DFT results

compound, symmetry, system, method, remark, CBM depth below vacuum [eV], experiment
BiSbSe3, "R3m, no. 160", "2D sheet, layer count 3", PBE+D3(BJ), doubtful, 4.99, -
(110) B1 aluminum nitride surface, -, 22.9 Å thick film, PBE0@PBE, -, 2.68, "AlN (wurtzite, P63mc): electron affinity 1.9 eV (298 K)"
gallium(II) sulfide, -, "Si_Ga in a sheet, 1 out of 18", hybrid DFT (HSE06), doubtful, 3.53, -
cinnabar (mercury sulfide), "P3_221, no. 154", "(10-10) slab, 4.8 Å thick film", DFT (LDA), doubtful: a label or description may not fit the structure that was computed, 4.94, -
YIn2GaN4, Cm, "(010) surface, 3.6 Å film", DFT-PBE, -, 2.76, -
(100) Ga3PAs2 surface, "Imm2, no. 44", 5.9 Å thick film, HSE03, -, 4.75, -
(11-20) ordered Hg0.5Zn0.5S surface, "P3m1, no. 156", 3.9 Å thick film, HSE06@PBE, -, 3.56, -
1T-hafnium diselenide, "P-3m1, no. 164", "2D sheet, thickness 1 layer", DFT (LDA), -, 5.24, -
(001) rock salt lead selenide surface, "Fm-3m, no. 225", 12.2 Å thick film, HSE03, -, 3.39, PbSe (Fm-3m): electron affinity 4.2 eV
(11-20) ordered Ga0.5Sc0.5N surface, "R3m, no. 160", 8.3 Å thick film, DFT (LDA), -, 2.74, -
SnSeS, Imma, "(110) surface, 13.3 Å film", HSE06@PBE, -, 5.15, -
Bi2Sb2SeTe2S3, -, 2D sheet, DFT-PBE, -, 4.94, -
tetragonal YOCl, P4/nmm, "(100) surface, 7.8 Å film", PBE0@PBE, -, 1.07, -
thenardite (sodium sulfate), -, "(010) slab, 7.1 Å thick film", WC, -, 1.38, -
Sn2CGe, R3m, "(11-20) surface, 5.9 Å film", DFT-PBEsol, -, 4.22, -
(001) anatase-type zirconia surface, "I4_1/amd, no. 141", 10.7 Å thick film, optB88-vdW, -, 2.91, ZrO2 (phase not stated): electron affinity 2.5 eV
(110) chalcopyrite zinc silicon arsenide surface, "I-42d, no. 122", 7.9 Å thick film, HSE03, -, 4.40, -
Sb2S3, Pnma, "sheet, 2 layers", PBE+D3(BJ), -, 4.13, -
(100) GaB2N3 surface, "Imm2, no. 44", 5.4 Å thick film, DFT (r2SCAN), -, 3.29, -
gallium oxide, -, "(100) thin film, ≈12 Å thick, Ga → Al substitution at the outermost Ga sites", AM05, -, 4.43, -
Bi2Te2Se, "R-3m, no. 166", "2D sheet, thickness 1 layer", PBE+D3, -, 4.44, -
(100) NaAg2SbS4 surface, "I-42m, no. 121", 6.1 Å thick film, HSE06@PBE, -, 3.52, -
(0001) aluminum sulfide surface, "R-3c, no. 167", 10.9 Å thick film, PBE0@PBE, -, 5.07, -
InAl2Sb3, I-4m2, "(100) surface, 4.4 Å film", hybrid DFT (HSE06), -, 3.51, -
MnReS4, "P-1, no. 2", "2D sheet, thickness 1 layer", vdW-DF-C09, -, 4.94, -
silica, -, "(001) thin film, ≈9 Å thick, O → Se substitution at the outermost O sites", HSEsol, -, 3.74, -
(110) Ba2AgSb surface, "Fm-3m, no. 225", 14.8 Å thick film, DFT (r2SCAN), -, 2.56, -
(110) rutile titanium dioxide surface, -, 9.7 Å thick film, DFT (r2SCAN), -, 5.95, "TiO2 (rutile, P42/mnm): electron affinity 4 eV (single crystal, vacuum-reduced n-type, derived using Au work function 4.9 eV, Au Schottky barrier height)"
hexagonal LiZnSb, P63mc, "(10-10) surface, 15.5 Å film", DFT-PBE, -, 3.90, -
(110) silicon diselenide surface, "I-42d, no. 122", 6.3 Å thick film, DFT (LDA), -, 4.53, -
(001) rock salt calcium selenide surface, "Fm-3m, no. 225", 8.9 Å thick film, BLYP, -, 2.20, CaSe (Fm-3m): electron affinity 2.32 eV (temperature dependence of conductivity and thermionic emission)
(100) ordered Si0.5Ge0.5O2 surface, "P-42_1m, no. 113", 8.7 Å thick film, DFT (r2SCAN), -, 5.43, -